Computed values

Formula & Symmetry & Case & experiment & Functional & Remark & Result \\
\hline
CuAg6Bi2 & P-62m, hexagonal & - & - & DFT-PBEsol & - & volume 19.5 Å^3/atom \\
O2IF & Cc, monoclinic & - & - & HSE06+BSE & - & exciton binding energy (lowest direct state) 0.954 eV; excitation energy of the lowest-lying bright excitonic state 3.626 eV; refractive index at λ = 589 nm from the Bethe–Salpeter equation 2.121 \\
L12 TiPd3 & - & (111)-plane biaxial strain: +2.4% & - & DFT-r2SCAN & - & softest optical mode frequency at q = 0 (negative if unstable) 108.2 1/cm \\
K2TiN2 & P-3m1 & -1.2% biaxial strain in the (0001) plane & - & DFT-PBEsol & - & density of states N(E) averaged over approximately E_F ± 0.2 eV 0.427 states/eV per atom; E(ε) − E(0) 3.067 meV/atom; average in-plane normal stress (+ tensile, − compressive) -2.289 GPa \\
Ta3Sn & Pm-3n & - & - & SG4 & - & formation energy per atom -0.13 eV atom⁻¹ \\
FeC4O4 & Ibam, orthorhombic & - & - & CAM-B3LYP & - & calculated smallest direct gap 6.168 eV \\
VMn4Mo5 & P4/mmm, tetragonal & - & - & DFT-r2SCAN & - & Poisson's ratio (Hill) 0.343; isotropic aggregate V_P 6.543 km s⁻¹; speed of sound (shear waves, polycrystal) 3.200 km s⁻¹; θ_D from elastic constants 451.2 K \\
Pu3Al & P4mm, tetragonal & (001)-plane biaxial strain: +1.2% & - & GAM & - & net magnetic moment μ 0.00 μ_B/atom \\
In4BAs3Sb2 & Cm, monoclinic & - & - & DFT-HSE06 & - & calculated bandgap 0.23 eV \\
UO3 & P6/mmm, hexagonal & - & - & WC & doubtful & electron effective mass m* 1.80 mₑ \\
Hf2O3 & C2/m, monoclinic & - & - & DFT (LDA) & - & density of states N(E) averaged over approximately E_F ± 0.2 eV 0.349 states/eV per atom \\
La2Cr3Si & P63/mmc, hexagonal & - & - & MS0 & - & density of states N(E) averaged over approximately E_F ± 0.4 eV 1.085 states/eV per atom \\
Ba3As2O8 & R-3m, rhombohedral & - & volume 15.63 Å³/atom (diffraction) & rSCAN & - & volume 15.8 Å^3/atom \\
CeMnCuGe2 & I-4m2, tetragonal & - & - & TM & - & density of states N(E) averaged over approximately E_F ± 0.2 eV 1.709 states/eV per atom; spin polarization near the Fermi level 47.72 %; max. atomic spin moment m_s 3.196 μB \\
CdSbSe2I & C2/m, monoclinic & - & - & DFT-HSE06 & - & calculated smallest direct gap 1.793 eV \\
Pt2CoAl3 & P4/mmm & - & - & PET-OMat-S (machine-learned potential) & - & volume 13.7 Å^3/atom \\